Simulation summary

When the (100) surface of GaAlSb2 (Pca21) (15.0 Å film) is calculated with r²SCAN, the average nearest-neighbor distance is 2.620 Å, the slab thickness d between the centres of the outermost atoms is 13.47 Å and the shortest interatomic distance d_min is 2.574 Å. We ran rev-vdW-DF2 on Au₂Zn₂In (100) (P4/mbm) (3.9 Å thick film) and found that its mean density of states in a window of roughly ±0.2 eV centred on E_F is 0.358 states/eV per atom. When B substituting for C in CsC2O2 (C2/m) (1 in 16) is calculated with MACE-MPA-0 (machine-learned potential), the substitution energy E_sub is -0.88 eV. When a neutral sulfur vacancy (site 5 of 5) in Mg₃Cd₃S₅Te (Cm) (vs. pure elements, 36 atoms/cell) is calculated with r²SCAN+rVV10, the energy of formation is 3.83 eV. We ran r²SCAN+rVV10 on a sodium-on-lead substitution (site 1 of 2) in Pb₃O₄ (Pbam) (substituted fraction x = 1/12) and found that its substitution energy E_sub is 2.70 eV. We ran HSE06 on BeZn₃Se₄ (P4̄3m) and found that its B_0 is 66 GPa. We ran HISS on a film, in (112̄0) orientation, of KCuCl₂ (roughly 10 angstroms thick, using the ordered phase's crystallographic axes, outermost potassium atoms replaced by rubidium) and found that its calculated energy band gap is 5.38 eV. We ran r²SCAN on a copper-on-zinc substitution in SrLa₃Zn₂ (P4/mmm) (substituted fraction x = 1/8) (remark: doubtful: the cells may be in different spin or electronic states, so their differences needn't come from the stated change) and found that its unit-cell edge length a is 3.824 Å, its lattice constant c is 13.53 Å, its average bond length at the dopant site (13 nearest neighbors) is 3.433 Å and its change in cell volume per atom is -0.446 %. When MgAg₂SnSe₄ (I4̄2m) is calculated with r²SCAN, the formation energy per atom is -0.58 eV/atom. When RbKPdC₂ (P3m1) is calculated with HSE06, the calculated maximum gap around the Fermi energy is 2.385 eV and the calculated electronic gap between occupied and empty levels is 2.385 eV. We ran r²SCAN+SOC on an aluminum-on-zinc substitution (site 2 of 3) in Ca₂Pt₃PdZn₄ (C222) (substituted fraction x = 1/12) and found that its mean density of states in a window of roughly ±0.4 eV centred on E_F is 0.299 states/eV per atom. When NbVC (010) (C2/m) (6.0 Å thick film) is calculated with HISS (remark: doubtful: it includes the strain energy of another functional's geometry), the surface energy is 3.37 J m⁻². When Ag₃Pd₂Sn (C2) is calculated with PET-MAD-S 1.6 (machine-learned potential), the shear modulus (VRH average) is 28.23 GPa, the Young's modulus E in the Hill approximation is 77.88 GPa, the maximum zone-centre vibrational frequency of the computational cell is 181.4 cm-1, the mixing energy relative to Pd₅Sn and Ag₅Sn in the R32 structure is 2.165 meV per atom, the Poisson's ratio (Hill) is 0.379 and the longitudinal acoustic velocity (polycrystalline average) is 3.711 km/s. When the (10-10) surface of alpha-UO3 (P-3m1) (16.3 Å film) is calculated with N12-SX (remark: doubtful: the step to a band edge, which was taken from another method's bands, may not hold here), the calculated energy band gap is 3.60 eV. Experimentally, UO3 (P-3m1) has a band gap of 2.26 eV (film, UV-vis spectroscopy). We ran PBEsol+DMFT on Co substituting for Ni (site 2 of 3) in Ni6Sb (P4/mmm) (1 in 24) and found that its largest lasting magnetic moment of any d shell in the paramagnetic regime is 1.350 μ_B and its largest instantaneous d-shell magnetic moment is 1.770 μ_B. We ran PBEsol+DMFT on MnPdTe₄ (P2/m) and found that its largest lasting magnetic moment of any d shell in the paramagnetic regime is 2.911 μ_B and its largest instantaneous d-shell magnetic moment is 3.186 μ_B. We ran PBEsol on a silver-on-cadmium substitution in CdZn₄SeTe₄ (Cm) (substituted fraction x = 1/5) and found that its substitution energy E_sub is 1.23 eV. When a neutral Ge-on-Sn antisite (site 2 of 5) in Sn5Ge2Si5 (P1) (24-atom cell) is calculated with HSE06, the calculated electronic gap between occupied and empty levels is 0.072 eV. We ran DD-r²SCANH on a bromine-on-chlorine substitution (site 1 of 2) in Na₂CaGeCl₆ (R3) (substituted fraction x = 1/24) and found that its calculated maximum gap around the Fermi energy is 6.404 eV and its calculated electronic gap between occupied and empty levels is 6.404 eV. When YbBr₂ (010) (Pnnm) (16.9 Å thick film) is calculated with HSE06 (remark: 4f levels left out), the electron affinity is 2.64 eV. When MgGa5 (C2/m) is calculated with PBEsol, the mean atomic volume is 17.8 Å^3/atom. When a neutral arsenic antisite on the indium site (site 7 of 7) in In₇GaAsSb₇ (Cm) (vs. pure elements, 48 atoms/cell) is calculated with HSE06 (remark: doubtful: it includes the strain energy of another functional's geometry), the energy of formation is 1.53 eV. When FrCuO (Cmcm) is calculated with r²SCAN0, the calculated maximum gap around the Fermi energy is 2.889 eV and the calculated electronic gap between occupied and empty levels is 2.889 eV. When Ti substituting for Sc (site 2 of 2) in YScO3 (R3) (1 in 8) is calculated with r²SCAN, the total spin moment m_s of the cell is 1 μ_B and the largest local magnetic moment (spin contribution) is 0.690 μ_B.